Computed values

mBEEF run on monoclinic BiSeI (P2_1/m, #11), +0.5% (100) biaxial strain finished: average electron effective mass = 0.28 m0
DFT (r2SCAN) run on orthorhombic YAu2Zn5 (Immm, #71), +1.5% (001) biaxial strain finished: mean density of states in a window of roughly ±0.2 eV centred on EF = 0.358 states/eV per atom, E_strained − E_unstrained = 2.583 meV per atom, average in-plane stress (tensile positive) = 1.461 GPa
SG4 run on monoclinic SnWS3Se (C2/m, #12) finished: mean density of states in a window of roughly ±0.4 eV centred on EF = 0.432 states/eV per atom
DFT (r2SCAN) run on monoclinic Sr5N2SeS (Cm, #8) finished: formation energy per atom = -1.40 eV per atom
DFT-PBEsol run on tetragonal FeNi5As (P4/mmm, #123), P = 2.5 GPa finished: mean density of states in a window of roughly ±0.2 eV centred on EF = 0.509 states/eV per atom, spin polarization near the Fermi level = -19.51 %, largest on-site spin moment = 2.982 μ_B, MAE (positive for easy axis) = -0.014 meV per atom, magnetocrystalline anisotropy energy per unit volume (positive values favor an easy axis) = -0.197 MJ/m³, M_orb for the most magnetic atomic species = 0.054 μ_B
r2SCAN+D3(BJ) run on monoclinic C12Cl8N4S2 (C2/m, #12) finished: formation energy per atom = 0.23 eV per atom
rev-vdW-DF2 run on TiV3S5Te3 (P3m1) finished: mean density of states in a window of roughly ±0.4 eV centred on EF = 0.707 states/eV per atom, spin polarization near the Fermi level = -14.00 %, largest on-site spin moment = 0.682 μ_B
HSE12 run on tetragonal FeCo2Ni (I-4m2, #119) finished: total magnetic moment per atom = 1.97 Bohr magnetons per atom
DFT (r2SCAN) run on monoclinic Mn2FePtNi8 (Cm, #8), +1.6% (100) biaxial strain finished: mean density of states in a window of roughly ±0.4 eV centred on EF = 0.527 states/eV per atom, spin polarization near the Fermi level = -37.62 %, largest on-site spin moment = 3.732 μ_B, E_strained − E_unstrained = 6.564 meV per atom, average in-plane stress (tensile positive) = 5.604 GPa
DFT (r2SCAN) run on BaLaGe2 (Cmcm) finished: mean density of states in a window of roughly ±0.2 eV centred on EF = 0.685 states/eV per atom
DFT-PBEsol run on rhombohedral MgPb3Se2Te2 (R3m, #160) finished: volume = 28.9 Å³ per atom
PBE+U run on tetragonal Sr3CdV4O12 (P4/mmm, #123) finished: formation energy per atom = -2.65 eV per atom
DFT (r2SCAN) run on tetragonal Pt3HgIn2 (P4/mmm, #123), +3% (001) biaxial strain finished: volume = 17.9 Å³ per atom
MVS run on rhombohedral RbEuSe2 (R-3m, #166) finished: total magnetic moment per atom = 1.50 Bohr magnetons per atom
rev-vdW-DF2 run on rhombohedral PAt3 (R-3, #148), +1.5% (0001) biaxial strain finished: a-axis lattice constant = 7.284 Å, c-axis lattice parameter = 20.01 Å, density = 7.164 g/cc
DFT (LDA) run on orthorhombic MnBr2Cl (Ama2, #40) finished: total magnetic moment per atom = 0.83 Bohr magnetons per atom
WC run on tetragonal CuTi2Sb3 (P-4m2, #115) finished: volume = 19.2 Å³ per atom [expt.: volume = 22.18 Å³/atom (diffraction)]
DFT-PBEsol run on trigonal LiIrS2 (P-3m1, #164) finished: volume = 15.6 Å³ per atom
DFT-PBEsol run on tetragonal NdSCl (P4/nmm, #129) finished: formation energy per atom = -2.13 eV per atom
DFT-PBEsol run on monoclinic LaZnHfAs3 (P2_1/m, #11), -1.2% [001] uniaxial strain finished: mean density of states in a window of roughly ±0.4 eV centred on EF = 0.155 states/eV per atom, E_strained − E_unstrained = 1.070 meV per atom, tension-positive uniaxial stress = -1.267 GPa
DFT-PBEsol run on monoclinic Tl2SrZn2S4 (C2/m, #12) (remark: without LO-TO splitting) finished: highest Γ-point phonon frequency = 297 cm^-1
hybrid DFT (HSE06) run on Ba2SnTiO6 (Fm-3m) finished: calculated electronic band gap = 4.57 eV
DFT (LDA) run on trigonal Fe5Sn (P-3m1, #164) finished: mean density of states in a window of roughly ±0.2 eV centred on EF = 0.894 states/eV per atom, spin polarization near the Fermi level = -21.58 %, largest on-site spin moment = 2.361 μ_B
DFT (LDA) run on PdNi3B2 (Fmm2), +2% uniaxial strain along [100] finished: mean density of states in a window of roughly ±0.2 eV centred on EF = 0.556 states/eV per atom
DFT-PBEsol run on SnInSbTe4, ultrathin sheet (remark: doubtful) finished: CBM depth below vacuum = 4.86 eV
PBEsol+DMFT run on CoIr3 (I4/mmm) finished: calculated electronic band gap = 0.00 eV
DFT-PBEsol run on tetragonal La2Ir3CuGa4 (P-4m2, #115) finished: formation energy per atom = -0.61 eV per atom
N12 run on Ca2CrRh3 (R-3m) (remark: doubtful: it includes the strain energy of another functional's geometry) finished: formation energy per atom = -0.18 eV per atom
DFT (r2SCAN) run on orthorhombic Ga6AlN3As4 (Imm2, #44) finished: a-axis lattice constant = 3.683 Å, lattice parameter b = 3.686 Å, c-axis lattice parameter = 35.52 Å, density = 5.421 g/cc, ⟨dNN⟩ = 2.202 Å
hybrid DFT (HSE06) run on orthorhombic TiRhPtCu (Pmmm, #47) finished: bulk modulus B = 224 GPa
hybrid DFT (HSE06) run on monoclinic B2Al6N4Sb3As (Cm, #8) finished: calculated electronic band gap = 0.00 eV
hybrid DFT (HSE06) run on monoclinic Sr2Sb2O2Se3 (C2/m, #12) finished: a-axis lattice constant = 13.44 Å, lattice parameter b = 4.022 Å, c-axis lattice parameter = 9.611 Å, density = 5.296 g/cc, ⟨dNN⟩ = 2.371 Å, lattice angle β of the conventional cell = 123.9 °